Formula & Symmetry & System & Functional & Remark & Result & measured \\
\hline
Au3LiY4 & P4/mmm & (001) plane strained biaxially by -1.2% & DFT (PBEsol) & - & average volume per atom 22.7 Å^3/atom & - \\
ordered Sc0.5Ga0.5N & Cm & - & r2SCAN meta-GGA & - & lowest q = 0 optical phonon frequency ν_opt (minus sign if imaginary) 135.4 cm-1 & - \\
ordered Ir2Ge0.5Si0.5 & P4/mmm & - & HSE06 hybrid DFT & - & mean density of states in a window of roughly ±0.2 eV centred on E_F 0.557 states/eV per atom & - \\
C2NaSe2 & C2/m & - & r2SCAN meta-GGA & - & calculated VBM–CBM gap 1.06 eV & - \\
ScCd3AlO6 & R3m & at 8 GPa & DFT (PBEsol) & without LO-TO splitting & highest Γ-point phonon frequency 729 cm-1 & - \\
AgAl2CuO4 & P-6m2 & (0001) in-plane biaxial strain of +1%, no out-of-plane cell relaxation & DFT (PBEsol) & - & total energy per atom referenced to zero strain 1.893 meV per atom; average in-plane stress (tensile positive) 3.687 GPa & - \\
L12 NbRh3 & - & (110) plane strained biaxially by -3% & HSE12 & - & average volume per atom 13.6 Å^3/atom & unstrained NbRh3 (Pm-3m): volume 14.34 Å³/atom (diffraction) \\
GaS4ScSr & P4/nbm & - & MACE-MPA-0 (machine-learned potential) & - & compression modulus 26 GPa & - \\
CdGa4Sb4Te & R3m & - & r²SCANh & - & calculated VBM–CBM gap 0.75 eV & CdGa4Sb4Te (alloy, F-43m): band gap 0.8 eV (300 K, handbook value) \\
Br2PtS & P2_1/m & (100) in-plane biaxial strain of +2%, no out-of-plane cell relaxation & HLE17 & - & calculated direct gap E_g,dir 1.706 eV & - \\
Ca6Te2Se3 & C2/m & - & WC & doubtful: the gap is so narrow that the bands may be inverted & directionally averaged hole effective mass (harmonic mean) 1.410 m₀ & - \\
Pb3O4 & Pbam & -1.5% biaxial strain in the (100) plane & r2SCAN meta-GGA & - & maximum distance from O to its first-shell neighbors 2.526 angstrom; lattice strain perpendicular to the (100) planes 0.801 % & - \\
O3SiZn ilmenite & - & - & HSE06+BSE & - & 589 nm refractive index with excitonic contributions included 1.877 & O3SiZn (amorphous): refractive index 1.65 (at 589 nm) \\
Cl3Sn & C2/m & - & PBEsol+D3 & - & lowest q = 0 optical phonon frequency ν_opt (minus sign if imaginary) 47.30 cm-1 & - \\
CHfSeZr & P-6m2 & - & DFT-LDA & - & formation energy per atom -1.34 eV/atom & - \\
CuNbPt & P-6m2 & - & HSE06 hybrid DFT & - & calculated VBM–CBM gap 0.00 eV & - \\
In3LiSc3Si2 & P-62m & - & AM05 & - & formation energy per atom -0.47 eV/atom & - \\
Al3Ni5 & Cmmm & - & PET-OMAD-S (machine-learned potential) & - & shear modulus (VRH average) 88.78 GPa; polycrystalline Young's modulus (Hill) 227.3 GPa; ν (Hill average) 0.280; longitudinal wave velocity of the polycrystalline aggregate 6.506 km s⁻¹; S-wave velocity of the polycrystalline material 3.596 km s⁻¹; Debye characteristic temperature from elastic data 531.3 K & Young's modulus 196 GPa \\
Al2CuPt2Ru & P-4m2 & - & HSE06 hybrid DFT & - & compression modulus 162 GPa & - \\
ordered CdS0.4Te0.6 & I-4m2 & - & DFT (PBEsol) & - & average volume per atom 30.0 Å^3/atom & - \\
Al5As3NP & Cm & - & DFT-LDA & - & directionally averaged hole effective mass (harmonic mean) 0.423 m₀ & - \\
FeIr2Ni & I-4m2 & - & DFT (PBEsol) & - & average volume per atom 12.4 Å^3/atom & - \\
CdGa2O4 spinel & - & - & DFT (PBEsol) & - & formation energy per atom -1.74 eV/atom & formation enthalpy -324.1 kcal/mol (298 K) \\
Cd2Ir3Zr2 & R-3m & under uniaxial strain of -2.4% in the [1-100] direction & DFT (PBEsol) & - & mean density of states in a window of roughly ±0.2 eV centred on E_F 0.499 states/eV per atom; total energy per atom referenced to zero strain 5.743 meV per atom; applied uniaxial stress (σ > 0 for tension) -4.200 GPa & - \\